DFT results

Calculations on Pb_Al (site 3 of 4) in Al8Hf3Sc (P3m1, no. 156) (1-in-24 replacement) with r²SCAN yield a lattice constant a of 5.270 Å, a lattice constant c of 8.742 Å, a mean distance from the doped site to its 6 nearest neighbours of 2.771 Å and a change in volume per atom of 1.604 %.
Calculations on Ni_Al in 211 MAX phase AlCTa2 (1-in-8 replacement) with r²SCAN yield a lattice constant a of 3.076 Å, a lattice constant c of 13.87 Å, a mean distance from the doped site to its 12 nearest neighbours of 2.944 Å and a change in volume per atom of -0.513 %.
With PBEsol, we obtain for a (001) film of Sr3AgIn (about 11 Å thick ({110} on the underlying tetragonal axes)) a lattice constant a of 5.650 Å, a lattice constant b of 21.66 Å, a mean distance to the nearest neighbour of 3.244 Å and a height between the outermost atoms of 8.598 Å.
When Ba2In2O5 (Ima2) is measured, a = 16.754, b = 6.105, c = 5.973 Å (diffraction, on the paper's own axes). Calculations on orthorhombic barium indate with r²SCAN yield a lattice constant a of 16.71 Å, a lattice constant b of 6.136 Å and a lattice constant c of 5.983 Å.
Calculations on MoO8W3 (Cm, no. 8) with r²SCAN yield a lattice constant a of 14.51 Å, a lattice constant b of 2.832 Å and a lattice constant c of 10.03 Å.
Calculations on CuGa4InO8 (F-43m, no. 216) with r²SCAN yield a lattice constant a of 8.471 Å.
Measurements on O6RbScSe2 (P63mc) find a = 5.593, c = 12.233 Å (298 K, diffraction). With HSE06, we obtain for O6RbScSe2 (P63mc, no. 186) a lattice constant a of 5.609 Å and a lattice constant c of 12.70 Å.
Calculations on Sb_Te in HfSe3TeTi (P3m1, no. 156) (1-in-4 replacement) with r2SCAN+D3(BJ) yield a lattice constant a of 3.669 Å, a lattice constant c of 12.59 Å, a mean distance from the doped site to its 3 nearest neighbours of 2.943 Å and a change in volume per atom of -1.079 %.
Calculations on Al_Si (site 4 of 5) in Si5Sn3 (P3m1, no. 156) (5% Al-doped) with r²SCAN yield a lattice constant a of 4.094 Å, a lattice constant c of 13.90 Å, a mean distance from the doped site to its 4 nearest neighbours of 2.526 Å and a change in volume per atom of 0.635 %.
With r²SCAN, we obtain for CuPd2Pt6 (P-6m2, no. 187) a lattice constant a of 2.718 Å and a lattice constant c of 21.13 Å.
Calculations on Li substituting for Be (site 1 of 2) in BeAs2 (C2/c) (4.17% Li) with r²SCAN yield a lattice constant a of 10.69 Å, a lattice constant b of 10.72 Å, a lattice constant c of 8.397 Å, a mean distance from the doped site to its 4 nearest neighbours of 2.363 Å and a change in volume per atom of 0.612 %.
With r²SCAN, we obtain for AgIn5Y (P4/mmm, no. 123) a lattice constant a of 4.817 Å and a lattice constant c of 7.417 Å.
Calculations on Te_Cu in delafossite CuO2Sc (R-3m, no. 166) (1-in-7 replacement) with r²SCAN yield a lattice constant a of 3.204 Å, a lattice constant c of 17.45 Å, a mean distance from the doped site to its 2 nearest neighbours of 2.129 Å and a change in volume per atom of 1.730 %.
With r2SCAN+D3(BJ), we obtain for Ga_Ni in O1-nickel dioxide (P-3m1, no. 164) (1-in-9 replacement) a lattice constant a of 2.797 Å, a lattice constant c of 4.328 Å, a mean distance from the doped site to its 6 nearest neighbours of 1.950 Å and a change in volume per atom of 0.099 %.
Calculations on Cs2InO4Sc (P2/m, no. 10) with HSE06 yield a lattice constant a of 5.867 Å, a lattice constant b of 3.366 Å, a lattice constant c of 6.997 Å, a density of 6.134 g/cm³, a mean distance to the nearest neighbour of 2.403 Å and a mean distance from Cs to its 6 nearest neighbours of 3.003 Å.
With r²SCAN, we obtain for Al_Ga in GaLa2Te (Cmcm, no. 63) (1-in-8 replacement) a lattice constant a of 4.667 Å, a lattice constant b of 24.53 Å, a lattice constant c of 4.429 Å, a mean distance from the doped site to its 2 nearest neighbours of 2.767 Å and a change in volume per atom of 0.323 %.
Calculations on RhTa2 (I4/mcm, no. 140) with r²SCAN yield a lattice constant a of 6.282 Å, a lattice constant c of 5.178 Å, a density of 15.11 g/cm³, a mean distance to the nearest neighbour of 2.664 Å and a shortest distance between two atoms of 2.589 Å.
With HSE06, we obtain for Sr2HFCl2 (P-4m2) a lattice constant a of 4.133 Å and a lattice constant c of 6.977 Å.
With r²SCAN, we obtain for Li substituting for Cu (site 2 of 5) in NiAg2Cu5 (R3m) (5% Li) (remark: doubtful: the k-mesh, or the interpolation on it, may be too coarse) a lattice constant a of 2.661 Å and a lattice constant c of 50.71 Å.
With r2SCAN+D3(BJ), we obtain for Cl_S (site 2 of 4) in NbS8Sn2V (P2/m, no. 10) (1-in-16 replacement) a lattice constant a of 6.152 Å, a lattice constant b of 3.570 Å, a lattice constant c of 11.71 Å, a mean distance from the doped site to its 3 nearest neighbours of 2.661 Å and a change in volume per atom of 1.642 %.
Calculations on AgGaP2S6 (C2) with HSE06+D3 yield a lattice constant a of 6.039 Å, a lattice constant b of 10.46 Å, a lattice constant c of 6.886 Å, a density of 3.439 g/cm³, a mean distance to the nearest neighbour of 2.141 Å and a β of the conventional cell of 106.5 °.
Calculations on AuCCoLa2 (P4/mmm, no. 123) with r²SCAN yield a lattice constant a of 5.372 Å, a lattice constant c of 3.629 Å, a density of 8.654 g/cm³, a mean distance to the nearest neighbour of 2.448 Å and a mean distance from Au to its 22 nearest neighbours of 3.730 Å.
Calculations on Au_Cd (site 1 of 2) in Cd3MgSe2Te2 (Cmm2, no. 35) (1-in-12 replacement) with r²SCAN yield a lattice constant a of 8.804 Å, a lattice constant b of 8.925 Å, a lattice constant c of 6.341 Å, a mean distance from the doped site to its 4 nearest neighbours of 2.677 Å and a change in volume per atom of -0.826 %.
Calculations on Al_Zr in dizirconium silicide (I4/mcm, no. 140) (1-in-16 replacement) with r²SCAN yield a lattice constant a of 6.616 Å, a lattice constant c of 5.261 Å, a mean distance from the doped site to its 15 nearest neighbours of 3.208 Å and a change in volume per atom of -1.063 %.